Simulation summary

[r²SCAN] rutile nickel(II) fluoride (P4_2/mnm): longitudinal sound velocity = 6.26 km s⁻¹, shear wave velocity = 3.07 km s⁻¹, Debye temperature θ_D = 448 K; vs expt.: longitudinal speed of sound = 6.147 km/s (rutile, 300 K, isotropic Hill average from single-crystal elastic constants, ultrasonic pulse), transverse speed of sound = 3.088 km/s (rutile, 300 K, isotropic Hill average from single-crystal elastic constants, ultrasonic pulse), Debye temperature = 459 K (single crystal, from elastic constants)
[BEEF-vdW] monoclinic Nb2CuTl3Se12 (P2_1/c): E_f = -0.47 eV atom⁻¹